Calculated properties

r2SCAN meta-GGA run on ScGaO3 (R3c) finished: average volume per atom = 10.6 Å3/atom
r2SCAN meta-GGA run on monoclinic Ca2Pd2In (#15) finished: magnetic moment = 0.00 Bohr magnetons per atom
r²SCAN+rVV10 run on hexagonal Mn5Si3 (P63/mcm) finished: average volume per atom = 12.5 Å3/atom [expt.: volume = 12.38 Å³/atom (diffraction)]
r²SCAN+rVV10 run on Li2BaSi (Pmmn) finished: mass per unit volume = 3.04 g/cm^3, E_hull (compound itself excluded from the hull) = -21 meV per atom, cohesive energy of the solid = 2.92 eV atom⁻¹, density of states at the Fermi level = 0.08 per eV per atom [expt.: density = 2.95 g/cm³ (experimental)]
r²SCAN+rVV10 run on HgZn3Te4 (P-43m), (331) surface (remark: may be polar) finished: surface energy σ = 0.50 J m⁻²
r²SCAN+rVV10 run on rhombohedral Tl2SnAs2O6 (#166) finished: modulus of rigidity = 26 GPa, modulus of elasticity in tension = 68 GPa
RPBE run on Mn2CoAl (F-43m), (110) surface, slab: large finished: E_ads(S) from RPBE = -2.30 eV
r2SCAN meta-GGA run on tetragonal ordered Ta0.5Nb1.5Se (#99) finished: ΔE_f = -0.62 eV atom⁻¹
RPBE run on SrRh6As4 (P-6m2), (20-21) surface finished: CO adsorption energy (RPBE) = -2.13 eV
LDA against the same mixture relaxed again run on triclinic Lu7Nb8VC16 (#2), compare: mixture finished: ΔE_LDA vs. competing-phase mixture = 33 meV per atom
r²SCAN+rVV10 run on tetragonal MgNb2O6 (#136) finished: average volume per atom = 11.3 Å3/atom [expt.: MgNb2O6 (Pbcn): volume = 11.31 Å³/atom (diffraction)]
r2SCAN meta-GGA run on hexagonal NdNi3Ga2 (#189) finished: ΔE_f = -0.52 eV atom⁻¹